| formula | symmetry | case | expt. | theory | remark | result |
|---|---|---|---|---|---|---|
| orthorhombic CdSiAsN | I2₁2₁2₁, No. 24 | - | - | BEEF-vdW | - | density of electronic states g(E) within roughly 0.2 eV on either side of the Fermi level 0.038 states/eV per atom |
| orthorhombic Pd₂B | Pnnm, No. 58 | -2.4% uniaxial strain along [010] | - | AM05 | - | density of electronic states g(E) within roughly 0.2 eV on either side of the Fermi level 0.281 states/eV per atom |
| BaAg2Bi4 | Cmmm | - | - | r2SCAN+D3(BJ) | doubtful | density of electronic states g(E) within roughly 0.2 eV on either side of the Fermi level 0.406 states/eV per atom |
| cubic Ru₆CoCu | Pm3̄, No. 200 | - | - | r²SCAN | - | density of electronic states g(E) within roughly 0.2 eV on either side of the Fermi level 1.269 states/eV per atom; spin polarization around the Fermi energy 7.11 %; highest spin moment of any atom 1.875 μB |
| orthorhombic ordered Sr₀.₅Ca₀.₅NiAl₃ | Amm2, No. 38 | - | - | r²SCAN | - | density of electronic states g(E) within roughly 0.2 eV on either side of the Fermi level 0.470 states/eV per atom |
| monoclinic BaSbAs | P2₁/m, No. 11 | +0.5% uniaxial strain along [001] | - | OFR2 | doubtful | density of electronic states g(E) within roughly 0.2 eV on either side of the Fermi level 0.317 states/eV per atom |
| trigonal ordered Ba₀.₅Sr₀.₅ZnSn | P3̄m1, No. 164 | -2.4% biaxial strain in the (0001) plane | - | LDA | - | density of electronic states g(E) within roughly 0.2 eV on either side of the Fermi level 0.316 states/eV per atom |
| orthorhombic Ag₃CuRu₂ | Amm2, No. 38 | - | - | GGA-PBEsol | - | density of electronic states g(E) within roughly 0.2 eV on either side of the Fermi level 1.156 states/eV per atom; highest spin moment of any atom 0.000 μB |
| tetragonal ZrPt₂Ni | I4/mmm, No. 139 | - | - | rev-vdW-DF2 | - | density of electronic states g(E) within roughly 0.2 eV on either side of the Fermi level 0.541 states/eV per atom; Fermi-surface average of vF 3.575 10⁵ m/s |
| tetragonal Rh₂CoPb | I4/mmm, No. 139 | - | - | GGA-PBEsol | - | density of electronic states g(E) within roughly 0.2 eV on either side of the Fermi level 1.104 states/eV per atom; Fermi-surface average of vF 2.525 10⁵ m/s; spin polarization around the Fermi energy -54.75 %; Voigt–Reuss–Hill shear modulus 59.82 GPa; polycrystalline Young's modulus (Hill) 162.7 GPa; C11 229.2 GPa |
| rhombohedral Hf₆GaN | R3̄, No. 148 | - | - | rSCAN | - | density of electronic states g(E) within roughly 0.2 eV on either side of the Fermi level 0.689 states/eV per atom |
| orthorhombic MoCo₅ | Cmmm, No. 65 | on the lattice of FeCo5 | - | HISS | - | density of electronic states g(E) within roughly 0.2 eV on either side of the Fermi level 0.315 states/eV per atom; spin polarization around the Fermi energy 1.75 %; highest spin moment of any atom 2.254 μB |
| rhombohedral Nb₆Re | R3̄, No. 148 | - | - | vdW-DF-cx | - | density of electronic states g(E) within roughly 0.2 eV on either side of the Fermi level 0.951 states/eV per atom |
| rhombohedral Cr₂Se₃ | - | -3% biaxial strain in the (0001) plane, other dimensions held | unstrained Cr2Se3 (R-3): ordered moment 2.6 μB (for Cr, 6.5 K, quoted from the magnetic structure study of Adachi et al.) | optB86b-vdW | - | density of electronic states g(E) within roughly 0.2 eV on either side of the Fermi level 0.388 states/eV per atom; spin polarization around the Fermi energy 37.32 %; highest spin moment of any atom 2.875 μB |
| hexagonal Pd₃Cd | P6₃/mmc, No. 194 | - | - | LDA | - | density of electronic states g(E) within roughly 0.2 eV on either side of the Fermi level 1.044 states/eV per atom |
| tetragonal RuPt₄Ni₃ | I4/mmm, No. 139 | - | - | HSE | - | density of electronic states g(E) within roughly 0.2 eV on either side of the Fermi level 0.236 states/eV per atom; spin polarization around the Fermi energy -20.09 %; highest spin moment of any atom 2.539 μB |